Simulation summary

| compound | space group | system | experiment | method | remark | result |
|---|---|---|---|---|---|---|
| ZnYScAl | F4̄3m, cubic | - | - | HSE06 | - | density of states within about 0.2 eV of the Fermi level 0.421 states/eV per atom; mean Fermi velocity 4.975 10⁵ m/s; shear modulus (Hill average) 48.26 GPa; Young's modulus (Hill average) 118.1 GPa; elastic constant C11 103.5 GPa; elastic constant C12 55.18 GPa |
| ordered Mg₀.₅Cd₀.₅S₀.₅Se₀.₅ | P4/mmm, tetragonal | - | - | WC | - | density of states within about 0.2 eV of the Fermi level 0.107 states/eV per atom |
| Au3PS4 | P-43m | - | - | LDA+SOC | - | density of states within about 0.2 eV of the Fermi level 0.159 states/eV per atom |
| TiMoCN | P4mm, tetragonal | - | - | r2SCAN | - | density of states within about 0.2 eV of the Fermi level 0.538 states/eV per atom |
| Ru2CuAl6 | P-3m1 | - | - | r2SCAN | - | density of states within about 0.2 eV of the Fermi level 0.406 states/eV per atom |
| BaAuIn₃ | I4mm, tetragonal | +2% (110) biaxial strain | - | LDA (VWN) | - | density of states within about 0.2 eV of the Fermi level 0.419 states/eV per atom |
| Ti₂GeO | R3m, rhombohedral | - | - | LDA+U | - | density of states within about 0.2 eV of the Fermi level 0.589 states/eV per atom; mean Fermi velocity 2.794 10⁵ m/s |
| Ti2WNi | Fm-3m | - | - | TM | - | density of states within about 0.2 eV of the Fermi level 0.490 states/eV per atom; mean Fermi velocity 3.060 10⁵ m/s |
| RuPd₂NiGe₂ | P4̄m2, tetragonal | under uniaxial strain of +1.5% in the [001] direction | - | LDA | - | density of states within about 0.2 eV of the Fermi level 0.783 states/eV per atom |
| RuCuAl₂ | R3m, rhombohedral | - | - | AM05 | - | density of states within about 0.2 eV of the Fermi level 0.524 states/eV per atom; Drude plasma energy (mean over directions) 5.414 eV; Drude plasma energy (in the basal plane) 4.917 eV; Drude plasma energy (along c) 6.291 eV; resistivity times mean free path, ρλ (mean over directions) 9.812 10⁻¹⁶ Ω m²; resistivity times mean free path, ρλ (in the basal plane) 10.92 10⁻¹⁶ Ω m² |
| ordered VTa₀.₅Nb₀.₅C₂ | Pmm2, orthorhombic | - | - | vdW-DF3-opt1 | - | density of states within about 0.2 eV of the Fermi level 0.470 states/eV per atom |
| Heusler MnPd₂In | - | -1.5% (001) biaxial strain | unstrained MnPd2In (Fm-3m): ordered moment 4.3 μB (powder, for Mn, neutron diffraction) | WC | - | density of states within about 0.2 eV of the Fermi level 0.493 states/eV per atom; mean Fermi velocity 6.823 10⁵ m/s; spin polarisation near the Fermi level -23.12 %; largest spin moment on one atom 3.963 μB |
| ZrTi2Se6 | P-3m1 | - | - | LDA | - | density of states within about 0.2 eV of the Fermi level 0.287 states/eV per atom |
| Ga₄N₂PAs | R3m, rhombohedral | - | - | r2SCAN+SOC | - | density of states within about 0.2 eV of the Fermi level 0.060 states/eV per atom |
| TaNbGe | Fmmm, orthorhombic | under uniaxial strain of -2% in the [001] direction | - | r2SCAN+D3(BJ)+SOC | - | density of states within about 0.2 eV of the Fermi level 0.529 states/eV per atom; energy relative to the unstrained cell 5.927 meV/atom; uniaxial stress, positive in tension -5.897 GPa |
| SrPtZn2 | R3m | - | - | LDA | - | density of states within about 0.2 eV of the Fermi level 0.476 states/eV per atom; mean Fermi velocity 6.092 10⁵ m/s |
| Mo₃Ir | Pm3̄n, cubic | under uniaxial strain of -2% in the [111] direction | - | LDA | - | density of states within about 0.2 eV of the Fermi level 1.136 states/eV per atom |
| WTi₃N₄ | P3m1, trigonal | - | - | PBEsol | - | density of states within about 0.2 eV of the Fermi level 0.661 states/eV per atom; shear modulus (Hill average) 33.26 GPa; Young's modulus (Hill average) 95.19 GPa; elastic constant C11 280.4 GPa; elastic constant C12 181.3 GPa; elastic constant C13 201.3 GPa |
| Mo₄CoP | I422, tetragonal | in the Ta₄CoP lattice | - | TM | - | density of states within about 0.2 eV of the Fermi level 1.121 states/eV per atom |
| Pt₂Si (diplatinum silicide) | I4/mmm, tetragonal | under uniaxial strain of +2% in the [001] direction | - | r2SCAN | - | density of states within about 0.2 eV of the Fermi level 0.230 states/eV per atom; mean Fermi velocity 11.56 10⁵ m/s; Drude plasma energy (mean over directions) 7.459 eV; Drude plasma energy (in the basal plane) 6.270 eV; Drude plasma energy (along c) 9.395 eV; resistivity times mean free path, ρλ (mean over directions) 11.05 10⁻¹⁶ Ω m² |
| LaHf₂In₃ | P4/mmm, tetragonal | - | - | rMS-RPBEl | - | density of states within about 0.2 eV of the Fermi level 0.755 states/eV per atom |
| LaAg₃Zn₂ | P6/mmm, hexagonal | in the LaPt₃Zn₂ lattice | - | BEEF-vdW | - | density of states within about 0.2 eV of the Fermi level 0.557 states/eV per atom |
| Ni₂Ge (dinickel germanide) | Pmmn, orthorhombic | - | - | PBEsol | - | density of states within about 0.2 eV of the Fermi level 0.444 states/eV per atom; Drude plasma energy (mean over directions) 4.125 eV; resistivity times mean free path, ρλ (mean over directions) 13.44 10⁻¹⁶ Ω m² |
| MgPd₅P | P4/mmm, tetragonal | - | - | LDA | - | density of states within about 0.2 eV of the Fermi level 0.356 states/eV per atom |
| IrPtNi₂Si₂ | P4mm, tetragonal | - | - | r2SCAN | - | density of states within about 0.2 eV of the Fermi level 0.392 states/eV per atom |
| Si₂CGe | Pmn2₁, orthorhombic | under uniaxial strain of -1.2% in the [010] direction | - | r2SCAN | - | density of states within about 0.2 eV of the Fermi level 0.160 states/eV per atom; energy relative to the unstrained cell 1.421 meV/atom; uniaxial stress, positive in tension -2.088 GPa |
| Ca2ZnNi2 | Immm | on the lattice of Ca2MgNi2 | - | PBEsol | - | density of states within about 0.2 eV of the Fermi level 0.507 states/eV per atom |
| PdRh₃ | P6̄m2, hexagonal | - | - | HSE03 | - | density of states within about 0.2 eV of the Fermi level 1.422 states/eV per atom; mean Fermi velocity 3.602 10⁵ m/s |
| ScAgSiSn | Pmmm, orthorhombic | - | - | WC | - | density of states within about 0.2 eV of the Fermi level 0.442 states/eV per atom; mean Fermi velocity 6.618 10⁵ m/s |
| La2PtAu | R3m | - | - | r2SCAN | - | density of states within about 0.2 eV of the Fermi level 0.594 states/eV per atom; mean Fermi velocity 3.619 10⁵ m/s; Drude plasma energy (mean over directions) 3.070 eV; Drude plasma energy (in the basal plane) 3.182 eV; Drude plasma energy (along c) 2.832 eV; resistivity times mean free path, ρλ (mean over directions) 24.75 10⁻¹⁶ Ω m² |
| Ti₂Ru₃Al | P4/mmm, tetragonal | +3.6% (001) biaxial strain | - | MS-B86bl | - | density of states within about 0.2 eV of the Fermi level 0.473 states/eV per atom; energy relative to the unstrained cell 47.27 meV/atom; mean in-plane stress, positive in tension 15.39 GPa |
| Mn2OsSi | Pmmm | -1.2% biaxial strain in the (100) plane | - | PBEsol+SOC | doubtful | density of states within about 0.2 eV of the Fermi level 0.639 states/eV per atom; largest spin moment on one atom 2.605 μB; largest orbital moment on one atom, in size 0.043 μB |